Formula  Symmetry  Case  Method  Electron affinity [eV]  experimental value
1T-PtSe2  -  two-dimensional crystal, 3 ML  SCAN  4.70  -
BaCdSbF(100) slab  #129  9.3 Å thick layer  PBE  2.40  -
Mg4CdSe5  R3m  (11-20) surface, 8.5 Å film  AM05  3.53  -
wurtzite ZnO(10-10) slab  -  11.2 Å thick layer  LDA  5.32  electron affinity = 4.6 eV ((10-10) face)
antiferrodistortive SrTiO3(100) slab  -  11.1 Å thick layer  r2SCAN  3.59  SrTiO3 (perovskite, Pm-3m): electron affinity = 4.1 eV (single crystal)
SnSi2Ge3(100) slab  #119  slab thickness 6.1 Å, H-passivated  RPBE  3.19  -
CaMoO4  -  (001) film, about 8 Å thick  HSE06@PBE  3.40  -
MoSeTe  #12  two-dimensional crystal, 2 ML  HSE06@PBE  3.62  -
ordered Hf0.5Ti0.5C(10-10) slab  #166  3.7 Å thick layer  PBE  3.41  -
monoclinic In2Ge2O7(110) slab  -  5.3 Å thick layer  HSE06@PBE  5.59  -
GeSe2(100) slab  #43  9.8 Å thick layer  HSE06@PBE  4.06  -
CdZnTe2  P3m1  (11-20) surface, 8.8 Å film  PBEsol  3.55  -
3C-SiC(110) slab  -  slab thickness 13.9 Å, H-passivated  PBE+D3  3.38  -
InGa2Al2Sb5(11-20) slab  #160  4.5 Å thick layer  PBE+D3  3.55  -
CdI2-type HfS2  -  two-dimensional crystal, 3 ML  optB86b-vdW  5.30  -
rutile TiO2  P42/mnm  (100) surface, 7.0 Å film  PBE  5.68  TiO2 (rutile, P42/mnm): electron affinity = 3.9 eV (approximate)